Simulation summary

Pb2CdS3 (0 0 1) surface in Immm, 12.1 Å film | PBEsol | γ_surf 0.38 J/m²
BaCo2Si2 in I4/mmm | HSE06 (remark: doubtful: it includes the strain energy of another functional's geometry) | ΔHf -0.27 eV per atom
tin disulfide (SnS2) in Fd-3m, Mo_Sn, 1 in 16 | HSE06 | calculated widest band gap in the vicinity of the Fermi level 1.122 eV | calculated highest occupied to lowest unoccupied eigenvalue gap 1.122 eV | net magnetic moment of the simulation cell (spin only) 2 Bohr magnetons | maximum local spin moment 1.504 Bohr magnetons; vs experiment: SnS2 (P-3m1): band gap = 2.22 eV (single crystal, n-type, grown by chlorine vapor transport)
Pt5Pd2Zn in Pbam, Mn_Pt (site 3 of 3), 10% Mn | PBEsol | density of states within about 0.4 eV of the Fermi energy 0.959 states/eV per atom | spin polarization near the Fermi level 5.86 % | net magnetic moment of the simulation cell (spin only) 4.468 Bohr magnetons | maximum local spin moment 3.710 Bohr magnetons
Y6Ru5Ag, (001) film, about 7 Å thick ({110} on the underlying cubic axes), with Fe for the outermost Ru | PBEsol | magnetic moment per atom 0.58 μ_B/atom
HgZn3STe3 in Amm2 | PBEsol | mean atomic volume 27.1 A^3/atom
NbCoNiAl in F-43m | r2SCAN | ΔHf -0.41 eV per atom
RhAsTe (0 0 1) surface in P213, 15.4 Å film | r2SCAN | calculated VBM–CBM gap 0.22 eV
La2PtCuGe4 (0 1 0) surface in Amm2, 10.9 Å film | N12 | density of states within about 0.2 eV of the Fermi energy 0.505 states/eV per atom
RbNaTlBi, (11-20) film, about 11 Å thick (on the ordered crystal's own axes), with Li for the outermost Na | PBEsol | E_vac − E_VBM 3.14 eV
Zr3SSe5 in P31m, sheet, 1 layer | LDA (remark: doubtful) | conduction band minimum below the vacuum level 5.47 eV
BaIrSbO6 in P312, neutral H_i, 27-atom cell, from the pure elements | LDA (remark: doubtful: it includes the strain energy of another functional's geometry) | formation energy E_f -0.93 eV
TiAu2Al (1 1 0) surface in P4/mmm, 8.6 Å film | r2SCAN+rVV10 (remark: doubtful) | density of states within about 0.2 eV of the Fermi energy 0.523 states/eV per atom | spin polarization near the Fermi level 41.39 %
c-hafnium(IV) nitride, Ni_Hf, 1 in 12 | PBE0-1/3 (remark: doubtful: the moment doesn't fit the electron count, so bands are partly filled on this k-mesh) | calculated widest band gap in the vicinity of the Fermi level 0.785 eV | calculated highest occupied to lowest unoccupied eigenvalue gap 0.000 eV | net magnetic moment of the simulation cell (spin only) 0.750 Bohr magnetons | maximum local spin moment 1.543 Bohr magnetons; vs experiment: undoped Hf3N4 (I-43d): band gap = 1.8 eV (at an unstated temperature, by x-ray absorption and emission)
La3ZnAlS7 in P63, Ca_La, 1 in 12 | vdW-DF-cx (remark: doubtful: it includes the strain energy of another functional's geometry) | energy of substitution 2.11 eV
Zr2IrPtCu2Al2 in P-4m2 | SevenNet-0 (machine-learned potential) (remark: doubtful: it relaxed to a cell whose proportions differ from the given one's by over 8%) | mean atomic volume 15.9 A^3/atom
SrNi5P2 (1 0 0) surface in Immm, 9.1 Å film | PET-OMat-S (machine-learned potential) | γ_surf 1.16 J/m²
SrZnSn2 in P21/m | PET-MAD-S 1.6 (machine-learned potential) (remark: without LO-TO splitting) | ω_max(Γ) 201 cm⁻¹
In2Ga4P5As in R3, N substituting for P (next to 4 Ga), 1 in 10 | PBEsol+D3(BJ) (remark: doubtful: it includes the strain energy of another functional's geometry) | energy of substitution 0.68 eV
Ag2Cu2TeO6 in C2/m, (010) surface, 8.8 Å film | PBEsol (remark: not the ground state) | vacuum work function 5.22 eV
Cu2ZnSiSe4 in I-42m | r2SCAN | cell length a 5.525 angstrom | unit-cell edge length c 11.08 angstrom
scandium niobate (ScNbO4) in C2/m, (1 1 0) surface plane, 7.4 Å film | HSE06 | conduction band minimum below the vacuum level 2.71 eV
W3Ge in Pm-3n, neutral C interstitial, 32-atom cell, W-rich | vdW-DF2 (remark: doubtful: it includes the strain energy of another functional's geometry) | formation energy E_f 4.60 eV
lithium indium diphosphate (LiInP2O7) in P21, neutral Li_i, 44-atom cell | DD-r2SCANH | calculated widest band gap in the vicinity of the Fermi level 4.345 eV | calculated highest occupied to lowest unoccupied eigenvalue gap 3.493 eV | net magnetic moment of the simulation cell (spin only) 1 Bohr magnetons | maximum local spin moment 0.262 Bohr magnetons